DFT results

| Formula | Symmetry | System | expt. | Method | Remark | Highest phonon wavenumber at q = 0 (without LO–TO splitting) [cm⁻¹] |
|---|---|---|---|---|---|---|
| W<sub>2</sub>RuNi | Pmm2, #25 | -1% uniaxial strain along [001] | - | PET-OMat-S (machine-learned potential) | without LO-TO splitting | 229 |
| BeZn<sub>3</sub>S<sub>2</sub>Se<sub>2</sub> | Cmm2, #35 | -0.5% biaxial strain in the (001) plane | - | DFT-PBEsol | without LO-TO splitting | 489 |
| InGa<sub>3</sub>BSb<sub>5</sub> | R3m, #160 | - | - | MACE-MPA-0 (machine-learned potential) | without LO-TO splitting | 466 |
| TaCoIrAl | Pmmm, #47 | on the lattice of TaRuIrAl | - | DFT-PBEsol | without LO-TO splitting | 320 |
| IrAg<sub>2</sub>CuAl<sub>4</sub> | P3m1, #156 | - | - | hybrid DFT (HSE06) | without LO-TO splitting | 375 |
| Y<sub>4</sub>Ga<sub>2</sub>O | I4/mmm, #139 | - | - | MACE-MPA-0 (machine-learned potential) | without LO-TO splitting | 402 |
| BiAs3S2Te4 | R3m | on the lattice of BiSb3S2Te4 | - | r²SCAN+D3(BJ) | without LO-TO splitting | 224 |
| SrZrRhAl | F-43m, #216 | - | - | PET-OMat-S (machine-learned potential) | without LO-TO splitting | 253 |
| SrIn2H2 | P-3m1 | - | - | DFT (LDA) | without LO-TO splitting | 1214 |
| CsZnAs | C2/m, #12 | - | - | DFT (r2SCAN) | without LO-TO splitting | 266 |
| CoMo<sub>3</sub> | Immm, #71 | +1% uniaxial strain along [001], other dimensions held | - | DFT-PBEsol | without LO-TO splitting | 261 |
| RbReCl<sub>6</sub> | R-3, #148 | +0.5% biaxial strain in the (10-10) plane | - | DFT (r2SCAN) | without LO-TO splitting | 372 |
| CdZn<sub>3</sub>S<sub>3</sub>Se | R3m, #160 | +1.5% shear strain between [0001] and [11-20] | - | Stillinger-Weber (force field) | without LO-TO splitting | 455 |
| Bi<sub>2</sub>Se<sub>3</sub> (bismuth triselenide) | R-3c, #167 | - | Bi2Se3 (R-3m): highest zone-centre phonon 173 cm⁻¹ (Raman) | DFT-PBEsol | without LO-TO splitting | 171 |
| LaTi<sub>2</sub>AlC | P4/mmm, #123 | - | - | hybrid DFT (HSE06) | doubtful: the cells may be in different spin or electronic states, so their differences needn't come from the stated change; without LO-TO splitting | 580 |
| AlSb (aluminum antimonide) | P6<sub>3</sub>/mmc, #194 | -2% biaxial strain in the (0001) plane | unstrained AlSb (F-43m): highest zone-centre phonon 319 cm⁻¹ (infrared reststrahlen reflectivity) | HSEsol | without LO-TO splitting | 231 |